Within LAK, Fe6 Pd1 Pt1 (space group P-6m2) is found to have a density of states N(E) averaged over approximately EF ± 0.2 eV of 0.721 states/eV per atom, a spin polarization near EF of -65.87 % and a maximum atom-resolved spin moment of 3.118 Bohr magnetons.
Ge2 Hf1 Ta1 V2 (space group P4mm) was studied in DFT (r2SCAN), where its density of states N(E) averaged over approximately EF ± 0.2 eV equals 0.357 states/eV per atom, its polycrystalline shear modulus in the Voigt-Reuss-Hill approximation equals 74.20 GPa, its Young's modulus (Voigt–Reuss–Hill average) equals 196.4 GPa, its elastic stiffness constant C11 equals 239.3 GPa, its elastic stiffness constant C12 equals 204.5 GPa and its elastic stiffness constant C13 equals 104.6 GPa.
Within DFT (PBEsol), Ag2 Ca1 Pb1 S1 Se3 (space group P1) is found to have a volumetric mass density of 6.229 g/cm³, a nearest-neighbor distance averaged over all atoms of 2.584 Å, a lattice parameter along the a axis of 5.918 Å, a cell parameter along the b axis of 6.070 Å, a c lattice constant of 6.421 Å and an average Pb-site bond length (4 nearest neighbors) of 2.884 Å.
Experimentally, unstrained CuWO4 (P-1) has a volume of 11.10 Å³/atom (diffraction). triclinic CuWO4 (+2% uniaxial strain along [001]) was studied in DFT (r2SCAN), where its atomic volume equals 11.3 A^3/atom.
Within DFT (PBEsol), Ag1 Er1 In1 (space group P-62m) is found to have a density of states N(E) averaged over approximately EF ± 0.2 eV of 2.800 states/eV per atom, a spin polarization near EF of -75.66 % and a maximum atom-resolved spin moment of 2.503 Bohr magnetons.
As1 La1 O4 (space group I4_1/amd) (-3% biaxial strain in the (001) plane, other dimensions held) was studied in HSEsol, where its theoretical band gap equals 6.16 eV.
Within SevenNet-0 (machine-learned potential), TiRuO4 (space group C2/m) is found to have a polycrystalline shear modulus in the Voigt-Reuss-Hill approximation of 36.12 GPa, a Young's modulus (Voigt–Reuss–Hill average) of 100.6 GPa, a Poisson's ratio (Voigt–Reuss–Hill average) of 0.393, a polycrystalline longitudinal elastic wave velocity vl of 6.612 km s⁻¹, a polycrystalline shear wave velocity of 2.777 km s⁻¹ and a ΘD (elastic) of 402.0 K.
Bi1 F5 Sr1 (space group Immm) was studied in GLLB-SC, where its theoretical Eg (direct) equals 6.748 eV.
Cl2 Ge1 H2 (space group C2/m) was studied in MS2 (remark: doubtful), where its hole effective mass mh* harmonically averaged over directions equals 3.593 m_0.
In experiments on MnSO4 (Cmcm), the volume is 12.09 Å³/atom (diffraction). α-MnSO4 was studied in DFT (r2SCAN), where its atomic volume equals 12.1 A^3/atom.
Fe5 Si7 (space group I4mm) (-3% biaxial strain in the (001) plane, other dimensions held) was studied in TASK, where its magnetization M equals 0.43 Bohr magnetons per atom.
Within rev-vdW-DF2, Bi2 Ge1 Te4 (space group R-3m) (R-3m order with 20% unlike pairs) is found to have an energy relative to the R-3m ordering with 40% unlike pairs of 16.02 meV atom⁻¹.
Within DFT (PBEsol), Cd1 In3 Mg4 (space group P4/mmm) is found to have a density of states N(E) averaged over approximately EF ± 0.2 eV of 0.356 states/eV per atom.
Be1 Pb5 S3 Se3 (space group P3m1) was studied in MS1, where its conduction-band effective mass equals 0.58 m_0.
Within rev-vdW-DF2, Mo2 S2 Te4 W1 (space group P3m1) (+2% uniaxial strain along [11-20]) is found to have an E_strained − E_unstrained of 3.877 meV atom⁻¹ and a uniaxial stress (tension positive) of 2.663 GPa.
SrCaSnPbTe4 (space group P2/m) (+3% uniaxial strain along [010], other dimensions held) was studied in hybrid DFT (HSE06), where its theoretical Eg (direct) equals 1.707 eV, its hole effective mass mh* harmonically averaged over directions equals 0.333 m_0, its E_strained − E_unstrained equals 5.859 meV atom⁻¹ and its uniaxial stress (tension positive) equals 1.866 GPa.
Ge2 S1 Se1 Sn2 Te2 (space group Pm) was studied in PBE0, where its theoretical band gap equals 1.13 eV.
C10H18Br2N4S2Sn (space group P-1) (at 1.5 GPa) was studied in rVV10 (remark: doubtful: the cells may differ in a second way, such as a distortion that only some of them made, so their differences needn't come from the stated change; without LO-TO splitting), where its highest phonon wavenumber at q = 0 (without LO–TO splitting) equals 3318 1/cm.
In experiments on Cu2SiS3 (Cc), the band gap is 2.56 eV (powder). monoclinic Cu2SiS3 (space group Cc) was studied in DD-RSH-CAM, where its theoretical band gap equals 3.03 eV.
Al3 Ti4 (space group P6/mmm) (+1% uniaxial strain along [11-20]) was studied in DFT (PBEsol), where its atomic volume equals 16.0 A^3/atom.
Experimentally, H1 Na1 (Fm-3m) has a volume of 14.53 Å³/atom (diffraction). Within DFT (PBEsol), H1 Na1 (space group Fm-3m) is found to have an atomic volume of 13.8 A^3/atom.
Al1 Ni1 Ti1 (space group P6_3/mmc) was studied in DFT (r2SCAN), where its density of states N(E) averaged over approximately EF ± 0.2 eV equals 0.754 states/eV per atom.
Within hybrid DFT (HSE06), Ti2Mo2C3N (space group R-3m) (on the lattice of Ti2Cr2C3N) is found to have a theoretical band gap of 0.00 eV.
O6 Sc1 Y3 (space group R-3) (at 8 GPa) was studied in hybrid DFT (HSE06), where its relative volume change equals -4.546 %.